DFT results

When Sr4Ni3As [#25] (with the lattice vectors of Sr4Ni3P) is calculated with r2SCAN+rVV10, the calculated bandgap energy is 0.00 eV. We ran mBEEF on MoNbS4 [#59] and found that its DOS within ~0.4 eV of E_F is 0.474 states/eV per atom. When zeta-MnZn13 is calculated with MACE-MPA-0 (machine-learned potential), the volume per atom is 14.9 Å³ per atom. When Y2Sn3 [#63] is calculated with rMS-RPBEl (remark: doubtful: it includes the strain energy of another functional's geometry), the ΔH_f is -0.58 eV per atom. When Hf2VAl [#123] is calculated with GGA-PBEsol, the DOS within ~0.2 eV of E_F is 1.143 states/eV per atom, the mean carrier speed at the Fermi energy is 2.681 10⁵ m/s, the spin polarization near E_F is -19.52 % and the highest spin magnetic moment among all atomic sites is 0.370 μ_B. When TaAlGe [I4mm] is calculated with HSE06, the volume per atom is 16.2 Å³ per atom. When Fe4Ga3Ge [#123] is calculated with TM, the DOS within ~0.2 eV of E_F is 0.911 states/eV per atom, the spin polarization near E_F is -57.00 % and the highest spin magnetic moment among all atomic sites is 0.762 μ_B. We ran HSE06+D3 on rhombohedral bismuth(III) telluride (under uniaxial strain of +1.6% in the [0001] direction) and found that its mean lateral strain ε_lat is -0.294 %. When Sr4Sn3O10 [#139] (+0.8% biaxial strain parallel to (100)) is calculated with rigid-ion Morse (force field), the E(ε) − E(0) is 1.523 meV/atom and the avg. in-plane stress (+ = tension) is 2.122 GPa. We ran GGA-PBEsol on Mn2Pt2PdNi [#99] and found that its DOS within ~0.2 eV of E_F is 1.143 states/eV per atom, its spin polarization near E_F is 20.01 %, its highest spin magnetic moment among all atomic sites is 3.669 μ_B, its magnetocrystalline anisotropy energy (MAE, easy axis positive) is 0.513 meV/atom, its K_u is 5.999 MJ/m³ and its orbital moment m_orb of the most strongly magnetic element is 0.037 μ_B. When c-hafnium(IV) nitride (-1.5% biaxial strain parallel to (110)) is calculated with r²SCAN, the volume per atom is 10.6 Å³ per atom. When unstrained Hf3N4 (I-43d) is measured, the volume is 10.75 Å³/atom (diffraction). We ran r²SCAN on AgCu3Zn4 [P4/mmm] (-0.75% uniaxial strain along [001]) and found that its DOS within ~0.2 eV of E_F is 0.231 states/eV per atom. When SnH2F2 [#15] (under 2 GPa pressure) is calculated with rev-vdW-DF2 (remark: doubtful: it relaxed to a cell whose proportions differ from the given one's by over 8%), the directional harmonic mean hole mass ⟨1/m_h*⟩⁻¹ is 0.856 m_e. When Mg4SSe2Te [#21] (under uniaxial strain of +1.6% in the [001] direction) is calculated with revTPSS, the average electron effective mass is 0.22 m_e. When U2NiCdSn2 [#187] is calculated with HSE06, the DOS within ~0.2 eV of E_F is 0.578 states/eV per atom, the spin polarization near E_F is 20.06 % and the highest spin magnetic moment among all atomic sites is 2.136 μ_B. We ran GGA-PBEsol on Nb2CrFe3 [P63/mmc] and found that its ΔH_f is -0.17 eV per atom. We ran GGA-PBEsol on NbCo3Ge2 [#194] and found that its volume per atom is 12.4 Å³ per atom. When Ti2W2Co2NiPt [#65] (-1% biaxial strain parallel to (001)) is calculated with r²SCAN, the distance from Pt to its farthest first-shell neighbor is 2.802 Å and the out-of-plane strain ε_⊥ for the (001) orientation is 1.270 %. When SNF [#114] (under 2 GPa pressure) is calculated with HSE06+D3(BJ), the calculated smallest direct gap is 5.041 eV. We ran PBEsol+DMFT on Fe5CoGa2 [Pbam] and found that its largest persistent d-electron local moment in the paramagnet is 1.762 μ_B and its maximum equal-time d-shell moment is 2.305 μ_B. When FeMg6Ge2 [#189] (-4.5% biaxial strain parallel to (11-20), zero out-of-plane strain) is calculated with r²SCAN, the average nearest-neighbor distance is 2.710 Å, the min. Mg–1NN distance is 2.624 Å and the distance from Mg to its farthest first-shell neighbor is 3.130 Å. We ran r²SCAN on NaPdAu3C6N6 [#149] (under 12 GPa pressure) and found that its cell parameter a is 5.590 Å, its c-axis length is 8.317 Å, its ρ_calc is 6.466 g/cm3, its average nearest-neighbor distance is 1.428 Å, its min. Pd–1NN distance is 2.108 Å and its distance from Pd to its farthest first-shell neighbor is 2.108 Å. When C10H10F6IN2P [#12] (-0.5% biaxial strain parallel to (100)) is calculated with LDA, the average electron effective mass is 2.47 m_e. When CoRh2Se2O2 [#74] is calculated with PET-OMAD-S (machine-learned potential) (remark: without LO-TO splitting), the top zone-centre optical mode is 529 cm-1. We ran r²SCAN on MgSbTe2I [#12] and found that its Debye temperature derived from elastic moduli is 172.6 K. When Cs2KSbF6 [#225] is calculated with HSE06, the volume per atom is 21.9 Å³ per atom. When NbPt2Al3 [#123] is calculated with PBEsol+DMFT, the largest persistent d-electron local moment in the paramagnet is 0.081 μ_B, the maximum equal-time d-shell moment is 1.712 μ_B and the mass enhancement m*/m is 1.032. When Li3NbO4 [I-42m] is calculated with PBEsol+DMFT, the largest persistent d-electron local moment in the paramagnet is 0.000 μ_B and the maximum equal-time d-shell moment is 1.405 μ_B. When CsInI3 [#148] (-1.5% biaxial strain parallel to (0001)) is calculated with CHGNet 0.3.0 (machine-learned potential), the E(ε) − E(0) is 0.422 meV/atom and the avg. in-plane stress (+ = tension) is -0.090 GPa. We ran LAK on AgCuCoSn [#47] and found that its DOS within ~0.2 eV of E_F is 0.701 states/eV per atom and its mean carrier speed at the Fermi energy is 3.443 10⁵ m/s. When Ga2Al4P3As3 [#6] (-1% biaxial strain parallel to (001)) is calculated with r²SCAN, the volume per atom is 21.3 Å³ per atom. When FeRu4In5 [#123] (under 5 GPa pressure) is calculated with GGA-PBEsol, the volume change is -2.774 %.